Computed values

VASP (PBEsol with hybrid band edges) run on silicon (dopant: boron, concentration: 10^16.7 atoms/cm³, growth temperature: 1100 °C) finished: log10 of the holes per cm³ = 16.69
GGA-PBE run on ScSiTe [Cmcm] finished: net moment = 0.00 μB/atom
GGA-PBE run on hexagonal Pt3Li2Cs (0001) surface [P6/mmm, hexagonal] finished: surface energy = 0.54 J/m2
r²SCAN run on trigonal Ni31Ge6Si6 [P321, trigonal] finished: energy of formation = -0.34 eV/atom
r²SCAN run on orthorhombic In2Li4O5 [Cmmm, orthorhombic] finished: computed band gap = 2.21 eV
vdW-DF3-opt2 run on La2TeBr2 [R-3m] finished: density = 5.57 g/cm³, energy above competing phases = 31 meV/atom, states at Fermi level = 0.51 per eV per atom
r²SCAN run on Re4Al3Si5 [Pmm2] finished: volume = 13.3 Å³/atom
r²SCAN run on tetragonal GaCo2ThGe [P4/nmm, tetragonal] finished: volume = 16.5 Å³/atom
r²SCAN+rVV10 run on orthorhombic RhLaSi2 [Cmcm, orthorhombic] finished: volume = 19.2 Å³/atom
evGW0 from r²SCAN run on monoclinic Ca2PO4I [P21/c, monoclinic] finished: least direct gap by evGW0 = 7.00 eV
r²SCAN run on tetragonal Ta3Ca2Na2O10 [I4/mmm, tetragonal] finished: volume = 13.0 Å³/atom; vs lab value: volume 12.73 Å³/atom (diffraction)
r²SCAN run on rhombohedral ThZn2Ge4O12 [R-3, rhombohedral] finished: energy of formation = -2.15 eV/atom